half-Heusler NiYSb by r2SCAN -> static relative permittivity εr screening a point charge 19.7
Ag3PS4 (Pmn21) by r2SCANh -> mean atomic volume 21.6 Å³/atom [observed: volume 21.32 Å³/atom (diffraction)]